Simulation summary

Experiment gives Zn3In2S6 (hexagonal) a density of 4.23 g/cm³. With r2SCAN meta-GGA, we obtain for trigonal zinc indium sulfide Zn3In2S6 in P3m1 a density of 4.32 g cm⁻³, a formation energy ΔEcp relative to the most competing phases of 74 meV/atom and an atomization energy per atom of 3.26 eV/atom. With r2SCAN meta-GGA, we obtain for monoclinic Ni2Sb3P in Pm a magnetization M of 0.00 μB per atom. Calculations on TbPdGa2 in Cmcm with r2SCAN meta-GGA (remark: 4f moments left out) yield a magnetization M of 0.00 μB per atom. With an optimally tuned hybrid (PBE-based, with a spin-orbit correction), we obtain for orthorhombic potassium sodium indium oxide K2NaInO3 in Cmme an excess of the minimum direct energy gap over Eg as predicted by the optimally tuned hybrid of 0.00 eV. Calculations on aluminum-doped 4H-SiC with a doping concentration of 10^19.2 cm⁻³, annealed at 1200 °C after growth at 1600 °C, an anion share of 1 and a hydrogen pressure of 10^−1 bar with VASP (PBEsol with hybrid band edges) (remark: hydrogen from H2 or its compound with the anion, whichever gives it the lower chemical potential; in holes, at the solubility limit) yield a common logarithm of the doping limit per cubic centimetre of 17.01. Calculations on 1.4 µm of GaP, doped to 1.5e16 cm⁻³ with VASP (mBJ) (remark: an upper limit) yield a log₁₀ J_tun at breakdown of -20 A/cm². With r2SCAN meta-GGA, we obtain for triclinic palladium boride Pd9B in P-1 a ΔEf of -0.13 eV/atom. With r2SCAN meta-GGA, we obtain for hexagonal tin niobium sulfide SnNbS2 in P-6m2 a magnetization M of 0.00 μB per atom. With r2SCAN+rVV10, we obtain for La3AsS3 in Pnma a magnetization M of 0.00 μB per atom. Calculations on rhombohedral magnesium iridium hydride Mg2IrH7 in R-3m with HSE06 hybrid DFT yield a computed direct band gap of 5.32 eV. With r2SCAN meta-GGA, we obtain for the (010) surface of CaYGe3 in Cmcm a work function of 2.18 eV. Calculations on monoclinic thorium tin iodide ThSnI6 in P2_1/m with r2SCAN+rVV10 yield a magnetization M of 0.00 μB per atom. With r2SCAN meta-GGA, we obtain for hexagonal lanthanum copper beryllium sulfide La3CuBeS6(10-12) in P6_3 a specific surface energy of 0.52 J m-2. With r2SCAN+rVV10, we obtain for half-Heusler ZrRhSb a ΔEf of -1.13 eV/atom. In the lab, Zr2Au (I4/mmm) shows a volume of 20.52 Å³/atom (diffraction). With r2SCAN meta-GGA, we obtain for tetragonal intermetallic Zr2Au in I4/mmm a volume per atom of 21.1 Å³ per atom. Calculations on TiN: the TiN(001) surface with 2 Cl and 1 H added, and 1 Ti removed, structure bf5c81 with r2SCAN meta-GGA yield an E_rel (start = 0) of -1.33 eV. With r2SCAN meta-GGA, we obtain for tetragonal intermetallic LuCu4Al8 in I4/mmm a volume per atom of 14.8 Å³ per atom. With r2SCAN meta-GGA, we obtain for PdPb2 in I4/mcm a magnetization M of 0.00 μB per atom. In experiments on CeFe2Ge2 (I4/mmm), the band gap is 0 eV (ThCr2Si2 type, a metal, no gap). With r2SCAN meta-GGA, we obtain for tetragonal cerium iron germanide CeFe2Ge2 in I4/mmm a computed energy band gap of 0.00 eV. Calculations on monoclinic Tl(BF4)F2(001) in P2_1/c with r2SCAN+rVV10 yield a VBM depth below vacuum (semi-local functional) of 11.21 eV and a semilocal electron affinity χ = E_vac − EC of 8.48 eV. In the lab, Cs3AlTe3 (P21/c) shows a volume of 44.95 Å³/atom (293 K, diffraction). Calculations on monoclinic cesium aluminum telluride Cs3AlTe3 in P2_1/c with r2SCAN+rVV10 yield a volume per atom of 44.3 Å³ per atom. Calculations on Si: silicon with 1 Ga, 1 N and 2 H added, and 1 Si removed, structure bfc1d1 with our DFT code (PBEsol) yield an E_rel (start = 0) of -3.12 eV. Calculations on tetragonal intermetallic ZrPt5Al2 in P4/mmm with r2SCAN meta-GGA yield a density of 15.19 g cm⁻³, a formation energy ΔEcp relative to the most competing phases of 56 meV/atom, an atomization energy per atom of 6.22 eV/atom and a DOS(EF) of 0.38 per eV per atom. Calculations on SrCaZnF6 in Cmcm with r2SCAN meta-GGA yield a magnetization M of 0.00 μB per atom.